Simulation summary

With GGA-PBEsol, we obtain for a neutral P-on-Co antisite defect (P_Co) in CoP3 skutterudite (supercell size: 32 atoms) a mean outward relaxation of the nearest neighbours around the defect of 0.140 angstrom and a maximum host-atom displacement of 0.150 angstrom.
As measured, LaC2 (I4/mmm) has a = 3.94, c = 6.572 Å (body-centred tetragonal) and a density of 5.29 g/cm³ (tetragonal, 298 K). Calculations on CaC2-type LaC2 with GGA-PBEsol yield an a of 3.892 angstrom, a c lattice constant of 6.529 angstrom, a D_calc of 5.472 g cm⁻³, an average nearest-neighbor distance of 1.735 angstrom and a minimum distance between any two atoms of 1.294 angstrom.
With LDA, we obtain for a two-dimensional crystal of GeSb2SeTe3 (space group R3m) (1-layer slab) a calculated lowest direct bandgap of 0.455 eV.
Calculations on the CuCrF4(100) surface (space group Cmmm) (t_film = 10.1 Å) with SevenNet-l3i5 (machine-learned potential) yield a surface energy γ of 0.58 J/m².
Calculations on Te-site S (S_Te) in C2As2Te (space group P-3m1) (1 out of 7) with PBE+D3(BJ) yield a density of electronic states g(E) within roughly 0.4 eV on either side of the Fermi level of 0.247 states/eV per atom.
In the lab, bulk CdS (wurtzite, P63mc) shows a band gap of 2.42 eV (at Γ). Calculations on the hexagonal CdS(11-20) surface (t_film = 4.2 Å) with GGA-PBEsol yield a calculated energy band gap of 2.58 eV.
Calculations on HfZrCN (space group R3m) with GGA-PBE (remark: doubtful: it includes the strain energy of another functional's geometry) yield a formation enthalpy of -1.45 eV/atom.
Calculations on CdMg3SeTe3 (space group Pmm2) with GGA-PBEsol yield an a of 4.485 angstrom, a lattice parameter b of 8.991 angstrom and a c lattice constant of 6.309 angstrom.
With GGA-PBE, we obtain for the GeSi2N4(010) surface (space group P21/m) (t_film = 7.4 Å) an electron affinity χ of 4.72 eV.
With r²SCAN, we obtain for a neutral Sn-on-Se antisite defect (Sn_Se) in TiSn3S4Se4 (space group C2/m) (pure-element reservoirs, 24-atom supercell) (remark: doubtful: it includes the strain energy of another functional's geometry) an E_f of 1.02 eV.
Calculations on the TiRuO4(110) surface (space group I41md) (t_film = 6.9 Å) with GGA-PBEsol yield an electron work function of 6.32 eV.
With GGA-PBE, we obtain for the Cu4TiS4(001) surface (space group I-42m) (t_film = 10.7 Å) an ionisation energy of 5.57 eV.
Experiment gives SnO (P4/nmm) an optical gap of 4.2 eV (nanostructure, 1 layer, electron energy-loss onset). With HSE06@PBE, we obtain for a two-dimensional crystal of SnO (space group Pmn21) (1-layer slab) a calculated energy band gap of 3.34 eV.
With r²SCAN, we obtain for O-site Cl (Cl_O) (site 2 of 2) in a sheet of MoO2Br2 (x_Cl = 25%) a total magnetic moment per cell of 1 Bohr magnetons and a maximum site-projected spin moment of 0.684 Bohr magnetons.
With optB88-vdW, we obtain for the Pt3Hg(111) surface (space group Pm-3m) (t_film = 9.3 Å) a surface energy γ of 1.55 J/m².
With rev-vdW-DF2, we obtain for a sheet of SnBiSbTe4 (space group R3m) (2 layers) a cleaving energy of 0.36 J/m².
In experiments on Pb3As2O8 (phase not stated), the formation enthalpy is -1780.2 kJ/mol (single crystal, 298.15 K). With SevenNet-0 (machine-learned potential), we obtain for Pb3As2O8 (space group C2) a formation enthalpy of -1.35 eV/atom.
With GGA-PBE, we obtain for HfSnGeSiO8 (space group P-1) a volume of 10.7 Å³/atom.
Calculations on VOCl (space group Pmmn) with PBE+U yield a net magnetic moment μ of 0.67 μB per atom.
Calculations on the SrAg2Sn2(100) surface (space group I4/mmm) (t_film = 6.9 Å) with LDA yield a surface energy γ of 0.94 J/m².
With LDA, we obtain for Sb substituting for Zr in Zr2GeSiO8 (space group P-4m2) (1 in 4) a total magnetic moment per cell of 1 Bohr magnetons and a maximum site-projected spin moment of 0.425 Bohr magnetons.
Calculations on W substituting for Ta in ferroelectric LiTaO3 (space group R3c) (1 in 8) with GGA-PBE (remark: doubtful) yield a total magnetic moment per cell of 0.331 Bohr magnetons and a maximum site-projected spin moment of 0.199 Bohr magnetons.
With r²SCAN, we obtain for a two-dimensional crystal of HfSSe (space group P3m1) (2-layer slab) (remark: doubtful) an electron affinity χ of 5.10 eV.
Calculations on La2CoNi7Zn2 (space group P-6m2) with GGA-PBE (remark: doubtful: it includes the strain energy of another functional's geometry) yield a formation enthalpy of -0.25 eV/atom.
As measured, Cd0.5Zn0.5S0.5Se0.5 (wurtzite, P63mc) has a band gap of 2.43 eV (film, 300 K, optical transmission). Calculations on CdZnSSe (space group P3m1) with GGA-PBE yield a calculated maximum bandgap in the neighbourhood of the Fermi energy of 0.685 eV and a calculated ε(lowest unoccupied) − ε(highest occupied) of 0.685 eV.
In experiments on bulk SrBiO2Cl (Cmcm), the band gap is 3.5 eV (powder). Calculations on the SrBiO2Cl(100) surface (space group Cmcm) (t_film = 11.4 Å) with r²SCAN yield a calculated lowest direct bandgap of 2.082 eV.
Calculations on NaLiNb2O6 (space group R3) with GGA-PBE yield a formation enthalpy of -2.57 eV/atom.
Calculations on YScAlN3 (space group P3m1) with GGA-PBE (remark: doubtful: it includes the strain energy of another functional's geometry) yield a formation enthalpy of -1.44 eV/atom.
With PBE+D3(BJ), we obtain for a neutral missing Te atom (v_Te) (site 2 of 2) in InTe (space group R3m) (28-atom supercell at +1.2% equibiaxial strain parallel to (0001), In-rich growth conditions) (remark: doubtful) an E_f of 1.58 eV.
Calculations on In substituting for Al (site 1 of 4) in CuAl7 (space group C2/m) (1 in 21) with GGA-PBEsol yield a density of electronic states g(E) within roughly 0.4 eV on either side of the Fermi level of 0.376 states/eV per atom.
With GGA-PBE, we obtain for Mo3W3CoIr (space group R3) a volume of 15.3 Å³/atom.
Calculations on the RuNi(101) surface (space group P4/mmm) (t_film = 8.5 Å) with BLYP (remark: doubtful: it includes the strain energy of another functional's geometry) yield a surface energy γ of 1.58 J/m².